HfNb2Ta6C6 in Immm by r²SCAN -> density 12.76 g/cm³, mean distance to the nearest neighbour 2.156 Å, lattice constant a 4.423 Å, lattice constant b 9.440 Å, lattice constant c 9.491 Å, mean distance from the Nb site to its 4 nearest neighbours 2.240 Å
Bi₂TeO₆ in Aea2 by GGA-PBEsol -> onset of strong absorption (10 per μm) 2.499 eV, reflectance at 589 nm 23.09 %, refractive index at 589 nm 2.847, extinction coefficient at 589 nm 0.087, refractive index at 193 nm 2.610, extinction coefficient at 193 nm 1.382
YScO3 in Pnma, -2% uniaxial strain along [001] by GW (G0W0@r²SCAN) -> onset of strong absorption (10 per μm) 7.176 eV, reflectance at 589 nm 10.66 %, refractive index at 589 nm 1.969, extinction coefficient at 589 nm 0.000, refractive index at 193 nm 2.402, extinction coefficient at 193 nm 0.000
Cu2In2S3Te in C2, at 4 GPa by HSE -> volume 22.3 Å³ per atom
TiNbSn₂As₂ in P4mm by rev-vdW-DF2 (remark: doubtful: it includes the strain energy of another functional's geometry) -> formation energy -0.21 eV per atom
La₃Ni₂S₆ in I4/mmm, +2.4% biaxial strain in (001), no Poisson relaxation by r²SCAN -> mean distance to the nearest neighbour 2.612 Å, shortest distance from Ni to its first shell of neighbours 2.401 Å, longest distance from Ni to its first shell of neighbours 2.401 Å
B₃AlNAs₃ in P3m1 by RPA@r²SCAN -> formation energy 0.24 eV per atom
RuGe₂ in C2/m by GGA-PBEsol -> density of states within about 0.2 eV of the Fermi level 0.237 states/eV per atom
Mg₃Ga₂O₆ in R3m by SevenNet-l3i5 (machine-learned potential) -> formation energy -2.25 eV per atom
In2GaAlN4 in Imm2, -1% biaxial strain in the (001) plane by HSE -> longest distance from Al to its first shell of neighbours 1.924 Å, strain normal to the (001) plane 1.164 %
Rh₄CuNiAl₆ in C2/m by GGA-PBEsol -> bulk modulus 188 GPa
HfGe2 in Cmcm by r²SCAN -> lattice constant a 3.782 Å, lattice constant b 15.03 Å, lattice constant c 3.742 Å, density 10.12 g/cm³, mean distance to the nearest neighbour 2.664 Å, shortest distance from Hf to its first shell of neighbours 2.754 Å; vs measured: a = 3.793 Å (polycrystal, powder X-ray diffraction, on the paper's own axes)